First-principles data

CO2 (C2/c) was studied in PBE, where its calculated VBM–CBM gap equals 6.89 eV.
Nb7V (P2/m, monoclinic) (under uniaxial strain of +2.4% in the [010] direction, other dimensions fixed) was studied in PBEsol, where its electronic density of states near the Fermi level (within about 0.2 eV) equals 1.532 states/eV per atom, its E_strained − E_unstrained equals 5.939 meV atom⁻¹ and its σ_uniaxial (tensile > 0) equals 4.871 GPa.
GeSi3 (R3m) (+3% biaxial strain in the (0001) plane, other dimensions held) was studied in GFN1-xTB (tight binding) (remark: without LO-TO splitting), where its highest Γ-point phonon frequency equals 379 cm-1. Experimentally, Si0.75Ge0.25 (diamond-type random alloy, Fd-3m) has a highest zone-centre phonon of 502 cm⁻¹ (film, 300 K, Raman scattering).
Ba2ZrSnO6 (P4/mmm, tetragonal) (+0.5% axial strain in the [100] direction) was studied in PBEsol, where its atomic volume equals 14.4 A^3/atom.
Within optB86b-vdW, Cu3Au3Sn2 (P-6m2, hexagonal) (remark: doubtful: it includes the strain energy of another functional's geometry) is found to have an E_f of -0.01 eV atom⁻¹.
CrSe2 (P63/mmc) (+1% biaxial strain in the (0001) plane) was studied in PBE0, where its calculated VBM–CBM gap equals 1.68 eV. When CrSe2 (1H (trigonal prismatic) monolayer, P63/mmc) is measured, the band gap is 0.75 eV (monolayer, film, nanostructure, scanning tunneling spectroscopy).
Within PBEsol, alpha-CsCl (Pm-3m) is found to have a static dielectric constant κ of 8.3. In experiments on it, the static permittivity is 7.2 (table mostly at 300 K).
Within PBE+D3(BJ), Ga2SSe2 (P3m1, trigonal) (pressure: 3 GPa) is found to have an a-axis lattice constant of 3.608 Å, a lattice parameter c of 8.658 Å, a mass density of 5.604 g/cc and a mean nearest-neighbour (NN) spacing of 2.470 Å.
Within PBEsol, ZnTe ((001) biaxial strain, ε = +1.6%) (remark: doubtful) is found to have a static dielectric constant κ of 11.8. In experiments on unstrained ZnTe (zincblende, F-43m), the static permittivity is 10.1 (single crystal, clamped).
Within LDA, FeAsS (P21/c) (-4.5% biaxial strain in the (100) plane, other dimensions held) (remark: doubtful) is found to have an orientationally averaged effective hole mass (harmonic average) of 1.071 m₀, an E_strained − E_unstrained of 94.61 meV atom⁻¹ and a ⟨σ_∥⟩ (tension positive) of -27.27 GPa.
ScAlP2 (P3m1, trigonal) (pressure: 4 GPa) was studied in LDA, where its atomic volume equals 21.3 A^3/atom.
LiNbO2 (P63/mmc) (+0.5% biaxial strain in the (0001) plane) was studied in PBEsol, where its mean clamped-ion dielectric constant equals 8.693.
Within PBEsol, NaAgSc2S4 (C2/m) (at 1 GPa) (remark: doubtful) is found to have a CBM effective mass of 0.64 m₀.
Within PBE, BaCa2Ti3O9 (Cmmm, orthorhombic) is found to have a calculated VBM–CBM gap of 1.81 eV.
ZnBi2SnO6 (R3, rhombohedral) (+1% axial strain in the [11-20] direction) was studied in MACE-MPA-0 (machine-learned potential), where its atomic volume equals 14.1 A^3/atom.
SrAuSi3 (I4mm) was studied in LDA+SOC, where its calculated VBM–CBM gap equals 0.00 eV. When it is measured, the band gap is 0 eV (BaNiSn3 type, a metal, no gap).
GeSi5N8 (Pm, monoclinic) (+3% (001) biaxial strain, out-of-plane dimension fixed) was studied in revPBE, where its CBM effective mass equals 0.50 m₀.
Within r2SCAN, WMoO6 (P21, monoclinic) ((001) biaxial strain, ε = -1%) is found to have a calculated lowest direct bandgap of 1.899 eV.
Li4CoCuIn2 (R3m) (+1.5% biaxial strain in the (11-20) plane) was studied in PBEsol, where its total magnetic moment per atom equals 0.03 μB per atom.
Within PBEsol, LaYO3 (P3m1, trigonal) (pressure: 10 GPa) is found to have an a-axis lattice constant of 3.732 Å, a lattice parameter c of 5.665 Å, a mass density of 6.704 g/cc, a mean nearest-neighbour (NN) spacing of 2.270 Å, a shortest Y–X distance (X in the first shell) of 2.165 Å and a longest Y–X distance (X = first-shell neighbor) of 2.201 Å.
Pd3Ni3GeSi2 (P-6, hexagonal) ((0001) biaxial strain, ε = -2%) was studied in PBEsol, where its (0001) out-of-plane strain equals 3.098 %.
Within PBEsol, GaAlO3 (R32, rhombohedral) ((11-20) biaxial strain, ε = -2.4%) is found to have an atomic volume of 8.9 A^3/atom.
Within LDA, InAlGa2O6 (Cm, monoclinic) (+2.4% axial strain in the [100] direction) is found to have a calculated lowest direct bandgap of 2.031 eV.
K2Na2OI2 (I4/mmm) (+2.4% biaxial strain in the (001) plane) was studied in vdW-DF-C09, where its calculated lowest direct bandgap equals 1.463 eV.
Within PW91, Cs2BaZrS4 (P-3m1) (at 1 GPa) is found to have an electronic density of states near the Fermi level (within about 0.2 eV) of 0.973 states/eV per atom.
CsPbI3 (P4/mbm) (+2% biaxial strain in the (001) plane) was studied in PBE, where its a-axis lattice constant equals 9.016 Å, its lattice parameter c equals 6.451 Å, its mass density equals 4.565 g/cc, its mean nearest-neighbour (NN) spacing equals 3.409 Å, its shortest I–X distance (X in the first shell) equals 3.226 Å and its longest I–X distance (X = first-shell neighbor) equals 3.270 Å. Experimentally, unstrained CsPbI3 (β, tetragonal perovskite, P4/mbm) has a = 8.827, c = 6.299 Å (high-temperature phase).
Within r2SCAN, CsLu2CAs (P4mm, tetragonal) (remark: doubtful: it includes the strain energy of another functional's geometry) is found to have an E_f of -0.55 eV atom⁻¹.
Sr2ZrMnO6 (P4/mmm, tetragonal) was studied in PET-OMat-S (machine-learned potential) (remark: not the ground state), where its atomic volume equals 13.0 A^3/atom.
ScGa2AlO6 (R3, rhombohedral) (ordered R3 structure with 54% unlike-atom pairs) was studied in SevenNet-l3i5 (machine-learned potential), where its bulk modulus K equals 192 GPa.
Hg2SeTe (R3m, rhombohedral) (fixed Cd2SeTe cell) was studied in LDA, where its calculated VBM–CBM gap equals 0.00 eV.
D03-ordered Fe3Al was studied in LDA, where its lowest ω_opt(Γ) (< 0 if imaginary) equals 223.7 cm-1.
Within PBEsol, BaSr2Ti3O9 (P-3m1, trigonal) ((0001) biaxial strain, ε = +2.25%) (remark: doubtful: the result may have an error that comes from the set-up or the analysis) is found to have an orientationally averaged effective hole mass (harmonic average) of 1.200 m₀.